Calculated properties

With TASK, we obtain for Pm2O3 (space group C2/m) (remark: 4f levels left out) a computed band gap of 5.2 eV.

Calculations on Ni5BaAs3 (space group Cmcm) with r²SCAN yield a computed band gap of 0.0 eV.

With r²SCAN, we obtain for Ta3SrAg3O10 (space group Fmm2) a computed band gap of 1.9 eV.

Calculations on quartz-type BPO4 (space group P3121) with GW (G₀W₀@r²SCAN) yield a computed band gap of 11.0 eV.

Calculations on Li4SbF7 (space group F-43m) with r²SCAN yield a computed band gap of 4.8 eV.

With r²SCANh, we obtain for LuCa2H7 (space group P3m1) a computed band gap of 0.6 eV.

Calculations on PbI2 (space group R-3) with HSE06 yield a computed band gap of 2.9 eV. As measured, PbI2 (hexagonal, P-3m1) has a band gap of 2.3 eV (300 K, direct).

With HSE06, we obtain for FeSeS (space group Pmn21) a computed band gap of 1.9 eV.

Calculations on MnSn2O6 (space group P42/mnm) with PBE yield a computed band gap of 0.9 eV.

With HSE06, we obtain for ZrNCl (space group P213) a computed band gap of 3.6 eV. As measured, ZrNCl (R-3m) has a band gap of 2.5 eV.

With an optimally tuned hybrid with spin-orbit coupling, we obtain for BeMg3Se4 (space group I-42m) a computed band gap of 4.6 eV.

Calculations on Tl2Au2P2Se6 (space group C2/m) with HSE06 yield a computed band gap of 1.6 eV.

With HSE06, we obtain for KICl2 (space group P4/mmm) a computed band gap of 2.1 eV.

Calculations on CoK2O3 (space group Cmcm) with r²SCAN+U yield a computed band gap of 1.0 eV.

Calculations on Al3Cd3Nb3Zr5 (space group Pmm2) with r²SCAN yield a computed band gap of 0.0 eV.

Calculations on LaAuO3 (space group Ama2) with HSE06 yield a computed band gap of 3.6 eV.

With r²SCAN, we obtain for RbLi2F3 (space group Pnma) a computed band gap of 7.6 eV.

With HSE06, we obtain for MgLi2GeO4 (space group P2/m) a computed band gap of 5.5 eV. When MgLi2GeO4 (orthorhombic Pmn2_1, Pmn21) is measured, the band gap is 5.47 eV (powder, 300 K, diffuse reflectance spectroscopy).

Calculations on MnCuBr4 (space group P2/c) with r²SCAN+U+rVV10 yield a computed band gap of 0.1 eV.

Calculations on Hf2VN3 (space group P-3m1) with r²SCAN yield a computed band gap of 0.0 eV.

Calculations on Al2LiNaTe4 (space group I-42m) with HSEsol yield a computed band gap of 2.1 eV.

Calculations on RbCs2AsF6 (space group Fm-3m) with HSE06 yield a computed band gap of 5.7 eV.

Calculations on gamma-Fe2SiO4 (space group Fd-3m) with r²SCAN yield a computed band gap of 0.0 eV.

With DD-r²SCANH with spin-orbit coupling, we obtain for RbIF4 (space group I4/mcm) a computed band gap of 7.1 eV.